| formula | symmetry | functional | computed E_gap [eV] | experiment |
|---|---|---|---|---|
| AuBr6CuK2 | P21 | HSE06 hybrid DFT | 0.90 | - |
| MAX-phase CGaTa2 | - | DFT (PBE) | 0.00 | - |
| AgAlBa2S4 | P-1 | r2SCAN+rVV10 | 2.86 | - |
| AsPdY | P-62m | r2SCAN meta-GGA | 0.00 | - |
| BO6TaTh | Cmcm | HSE06 hybrid DFT | 5.35 | - |
| Cs2ZnCo2Te4 | P42/nnm | r2SCAN+rVV10 | 0.76 | - |
| beta-cristobalite aluminium phosphate | - | DD-r2SCANH | 10.57 | AlPO4 (phase not stated): optical gap 8.1 eV |
| IrSSb | Pca21 | HSE06 hybrid DFT | 1.71 | - |
| potassium hexafluorotantalate (KTaF6) | P42/mcm | DD-r2SCANH with spin-orbit coupling | 12.57 | - |
| K2MoO3S | C2/m | r2SCAN meta-GGA | 3.25 | - |
| cadmium hydroxide (Cd(OH)2) | Pna21 | HSE06 hybrid DFT | 3.38 | Cd(OH)2 (P-3m1): band gap 4.45 eV (nanostructure, 40 nm, optical absorption) |
| LiTi4MnBi2 | I4/mcm | r2SCAN meta-GGA | 0.00 | - |